Simulation summary

Q: What does PBEsol give for ordered SrHf<sub>0.5</sub>Zr<sub>0.5</sub>O<sub>3</sub> [P4/mmm]?
A: The average volume per atom is 13.9 A^3/atom.

Task: estimate the PET-OMAD-S (machine-learned potential) result for rock salt scandium monophosphide [Fm-3m].
Answer: average volume per atom 18.0 A^3/atom
Experimentally, it has a volume of 18.74 Å³/atom (diffraction).

Q: What does PBEsol give for ordered Sn<sub>0.2</sub>Ge<sub>0.4</sub>Si<sub>0.4</sub> [Cm] ((001) in-plane biaxial strain of +1%)?
A: The average volume per atom is 24.1 A^3/atom.

Q: What does MACE-MPA-0 (machine-learned potential) give for HfSiO4 [P2]?
A: The average volume per atom is 16.9 A^3/atom.
When HfSiO4 (I41/amd) is measured, the volume is 10.73 Å³/atom (diffraction).

Q: What does optB86b-vdW give for FeMnPt<sub>6</sub> [P4/mmm]?
A: The average volume per atom is 14.8 A^3/atom.

Task: estimate the optB88-vdW result for zinc germanium dinitride [P-6m2].
Answer: average volume per atom 13.5 A^3/atom
As measured, ZnGeN2 (Pna21) has a volume of 11.40 Å³/atom (diffraction).

Task: estimate the PBEsol result for NbO<sub>4</sub>Ti [Cmmm] ([100] axis strained uniaxially by -2.25%).
Answer: average volume per atom 10.8 A^3/atom

Task: estimate the PET-OMat-S (machine-learned potential) result for CaO<sub>8</sub>PbPt<sub>3</sub> [R3m].
Answer: average volume per atom 14.4 A^3/atom